Simulation summary

Task: estimate the LDA result for PF₃ (phosphorus trifluoride) [Ama2, orthorhombic] (at 4 GPa) (remark: doubtful).
Answer: electron effective mass 1.96 m_0

Task: estimate the BLYP result for Ti₂RuNiSb₂ (titanium ruthenium nickel antimonide) [I4̄2d, tetragonal] (remark: doubtful: it includes the strain energy of another functional's geometry).
Answer: ΔE_f -0.45 eV atom⁻¹

Q: What does revTPSS give for D024 TiPt₃ (+2% biaxial strain in the (0001) plane) (remark: doubtful: the average over energy may be far from the value at the Fermi level itself, and can even change the other way)?
A: The density of states N(E) averaged over approximately E_F ± 0.4 eV is 0.572 states/eV per atom.

Q: What does PBEsol give for Hf₂Ir₃CuSi₄ (hafnium iridium copper silicide) [P4̄m2, tetragonal]?
A: The bulk elastic modulus is 205 GPa.

Task: estimate the LDA result for C₁₆H₁₀ZnN₄S₄ [C2, monoclinic] (+2% biaxial strain in the (010) plane, other dimensions held).
Answer: computed E_g 2.65 eV

Q: What does MVS give for SiS (silicon monosulfide) [Imma, orthorhombic]?
A: The computed minimum direct band gap is 0.483 eV.

Q: What does EAM (force field) give for intermetallic NiAg₄Al₅ [P3m1, trigonal] (-3% biaxial strain in the (0001) plane, other dimensions held) (remark: doubtful: it relaxed to a cell whose proportions differ from the given one's by over 8%)?
A: The E_strained − E_unstrained is 24.88 meV atom⁻¹ and the direction-averaged in-plane stress σ_ip (positive for tension) is -8.700 GPa.

Q: What does HSE12 give for Cu2CrSe4 [Ama2]?
A: The largest atomic spin magnetic moment is 2.703 μ_B.

Q: What does r²SCAN give for In2WO6 [C2/m] (on the lattice of Bi2WO6)?
A: The electron effective mass is 0.27 m_0.

Task: estimate the sX-LDA result for Sc₃SbIn₂F₁₄ [Imm2, orthorhombic] (at 20 GPa).
Answer: computed minimum direct band gap 3.844 eV

Q: What does PBEsol+D3 give for KHgF3 [Pm-3m]?
A: The V/N is 17.9 A^3/atom.
When KHgF3 (Cmmm) is measured, the volume is 17.15 Å³/atom (diffraction).

Q: What does LDA give for intermetallic Fe₂Rh₃Pt₂Ni [Pmm2, orthorhombic] (on the lattice of Fe2Co3Pt2Ni) (remark: doubtful)?
A: The density of states N(E) averaged over approximately E_F ± 0.2 eV is 1.464 states/eV per atom.

Task: estimate the PBEsol result for cadmium silicon phosphide chalcopyrite (-0.8% uniaxial strain along [110]).
Answer: V/N 20.8 A^3/atom

Q: What does PBEsol give for FeRu₅Si₄ (iron ruthenium silicide) [P4/mmm, tetragonal] (remark: not the ground state; doubtful)?
A: The density of states N(E) averaged over approximately E_F ± 0.2 eV is 0.397 states/eV per atom.

Task: estimate the PBEsol result for Rb₄In₄Po₃Te [Cm, monoclinic].
Answer: V/N 40.2 A^3/atom

Task: estimate the HSE06 result for CuCdAlS₃ (copper cadmium aluminum sulfide) [Cm, monoclinic].
Answer: computed minimum direct band gap 1.972 eV

Task: estimate the PBEsol result for Fe₂Ni₃Ge (iron nickel germanide) [P3̄m1, trigonal] (at 4.5 GPa).
Answer: volumetric change -2.284 %

Task: estimate the SevenNet-l3i5 (machine-learned potential) result for Ti4MoWNi2 [P4/mmm] (remark: without LO-TO splitting).
Answer: maximum zone-center phonon frequency (no LO-TO splitting) 265 1/cm

Task: estimate the HLE17 result for Hf₂Pt₂S₃Se₅ [P3m1, trigonal].
Answer: m_h* (harmonic average over directions) 2.020 m_0

Q: What does optB86b-vdW give for Ag2CuAu9 [C2/m]?
A: The density of states N(E) averaged over approximately E_F ± 0.4 eV is 0.270 states/eV per atom.

Q: What does HSE06 give for K₂MoOCl₅ (potassium oxopentachloromolybdate(V)) [I4mm, tetragonal]?
A: The lattice parameter along the a axis is 7.104 Å, the cell parameter along the c axis is 9.594 Å, the ρ is 2.520 g/cc and the mean NN distance is 2.482 Å.

Task: estimate the MACE-MPA-0 (machine-learned potential) result for intermetallic HfZrNi₄ [P3̄m1, trigonal].
Answer: isotropic shear modulus μ (Hill approximation) 62.76 GPa, E_Hill 167.2 GPa, elastic stiffness coefficient c11 261.9 GPa, elastic stiffness coefficient c12 113.8 GPa, elastic stiffness coefficient c13 115.7 GPa and elastic stiffness coefficient c33 275.7 GPa

Task: estimate the PBEsol result for Sc3RuGa2Zn3 [P-62m].
Answer: bulk elastic modulus 99 GPa

Q: What does PBEsol give for Zr4Ir2Co [R-3m]?
A: The density of states N(E) averaged over approximately E_F ± 0.2 eV is 0.727 states/eV per atom, the spin polarisation near the Fermi level is 20.48 % and the largest atomic spin magnetic moment is 0.895 μ_B.